DFT results

* α-SnO (P4/nmm), Sb incorporated on the Sn sublattice (SbSn), x_Sb = 6.25%: rev-vdW-DF2 density of states within about 0.4 eV of the Fermi energy 0.066 states/eV per atom
* orthorhombic GeS (Pnma), 2D sheet, 3-layer slab: DFT-LDA (remark: doubtful) cleavage energy 0.52 J m⁻²
* Mg3Zn2O5 (Immm): PBEsol+D3(BJ) calculated Eg 2.22 eV
* ordered Sn0.25Ge0.25Si0.5O2 (Immm), neutral O vacancy (VO) (next to 1 Ge, 1 Si and 1 Sn), calculated in a cell of 36 atoms: r2SCAN meta-GGA average displacement of first-nearest-neighbor atoms away from the defect site -0.101 Å, maximum displacement of a host atom from its unrelaxed position 0.357 Å
* Ta3B2(100) (P4/mbm), 6.2 Å slab: DFT (PBE) WF 4.15 eV
* HfO2(100) (P4_2/nmc), 7.1 Å slab: DFT (PBE) specific surface energy 1.15 J m⁻²
* NaAg2In3S6 (C2/m): DFT (PBEsol) bulk modulus K 69 GPa
* InGaN2 (I-42d), (110) surface, 6.8 Å film: DFT-LDA calculated lowest direct band-gap energy E_dir 1.034 eV [experiment: In0.5Ga0.5N (alloy, wurtzite, P63mc): band gap 1.75 eV (film, 295 K, optical absorption)]